According to PET-MAD-S 1.6 (machine-learned potential), a sheet of BN (space group Fmm2) (1 layer) (remark: doubtful: it includes the strain energy of another functional's geometry) has a formation energy per atom of -1.4 eV per atom.
At the DFT-r2SCAN level, In3GaSb2N2 (space group Pm) (remark: doubtful: it includes the strain energy of another functional's geometry) shows a formation energy per atom of 0.0 eV per atom.
At the DFT-r2SCAN level, Si5C2Ge2Sn (space group R3m) shows a formation energy per atom of 0.5 eV per atom.
According to DFT-PBE, Cd8Zn3HgS2Se10 (space group P1) has a formation energy per atom of -0.6 eV per atom.
At the DFT-PBE level, a sheet of Hf2TiZrSe7Te (remark: doubtful: it includes the strain energy of another functional's geometry) shows a formation energy per atom of -1.2 eV per atom.
According to DFT-r2SCAN, BeFeCo2 (space group Fm-3m) (remark: doubtful: it includes the strain energy of another functional's geometry) has a formation energy per atom of -0.2 eV per atom.
At the DFT-PBEsol level, Cd2TiSnO6 (space group R3) shows a formation energy per atom of -1.9 eV per atom.
At the DFT-PBEsol level, Ru2Fe2PdNi3 (space group P4mm) (remark: doubtful: it includes the strain energy of another functional's geometry) shows a formation energy per atom of 0.1 eV per atom.
According to PET-MAD-S 1.6 (machine-learned potential), Au2Ag7Sn3 (space group Amm2) has a formation energy per atom of 0.1 eV per atom.
According to PBE+D3, antifluorite lithium selenide has a formation energy per atom of -1.3 eV per atom. Experiment gives it a formation enthalpy of -442.3 kJ/mol (calorimetry).
According to DFT (LDA), niobium diselenide (space group P63/mmc) (remark: doubtful: it includes the strain energy of another functional's geometry) has a formation energy per atom of -0.9 eV per atom.
At the DFT-PBE level, Ti3Pd5 (space group P4/mmm) shows a formation energy per atom of -0.6 eV per atom.
At the DFT-PBEsol level, SrGaSiH (space group P3m1) (remark: doubtful: it includes the strain energy of another functional's geometry) shows a formation energy per atom of -0.5 eV per atom.
At the PET-OMAD-S (machine-learned potential) level, Al6P2Sb3As (space group Cm) shows a formation energy per atom of -0.3 eV per atom.
According to DFT-PBE, SrPbCl4 (space group R-3m) has a formation energy per atom of -1.9 eV per atom.
According to PET-OMat-S (machine-learned potential), Ge2Bi2S5 (space group Cm) has a formation energy per atom of -0.3 eV per atom.
At the PET-OMat-S (machine-learned potential) level, Ga3PAs2 (space group Imm2) shows a formation energy per atom of -0.4 eV per atom.
According to DFT (LDA), AlIn3As4 (space group P-43m) has a formation energy per atom of -0.3 eV per atom.
At the r²SCAN+D3(BJ) level, a sheet of Sn2SeSTe2 (remark: doubtful: it includes the strain energy of another functional's geometry) shows a formation energy per atom of -0.2 eV per atom.
At the DFT (LDA) level, W3VS4Se4 (space group P-6m2) (remark: doubtful) shows a formation energy per atom of -0.8 eV per atom.
At the MACE-MPA-0 (machine-learned potential) level, PdNi3GeSi (space group P21/m) shows a formation energy per atom of -0.4 eV per atom.
According to DFT-r2SCAN, HfZrTaNb2N5 (space group Imm2) has a formation energy per atom of -1.5 eV per atom.
According to DFT (LDA), Si3Ge3N8 (space group Pm) (remark: doubtful: it includes the strain energy of another functional's geometry) has a formation energy per atom of -1.0 eV per atom.
At the DFT-r2SCAN level, In2GaAlSeS5 (space group P1) shows a formation energy per atom of -0.8 eV per atom.
According to PET-OMAD-S (machine-learned potential), Ga3Al2AsSb4 (space group Cm) has a formation energy per atom of -0.2 eV per atom.
According to MACE-MPA-0 (machine-learned potential), TaW (space group Cmmm) has a formation energy per atom of -0.1 eV per atom.
At the DFT (LDA) level, Ba2SrHf3O9 (space group Cmmm) (remark: doubtful: it includes the strain energy of another functional's geometry) shows a formation energy per atom of -3.7 eV per atom.
At the DFT-PBE level, CdO (space group Fm-3m) shows a formation energy per atom of -1.0 eV per atom. In the lab, CdO (Fm-3m) shows a formation enthalpy of -258.35 kJ/mol (monteponite).
At the SevenNet-0 (machine-learned potential) level, Ge2BiSbTe5 (space group Cm) shows a formation energy per atom of -0.1 eV per atom.
At the SevenNet-l3i5 (machine-learned potential) level, GeSiO4 (space group C2221) shows a formation energy per atom of -2.2 eV per atom.
According to MACE-MPA-0 (machine-learned potential), Sr3P4 (space group Fdd2) has a formation energy per atom of -0.9 eV per atom.
According to revPBE, WMoO6 (space group P4mm) has a formation energy per atom of -1.9 eV per atom.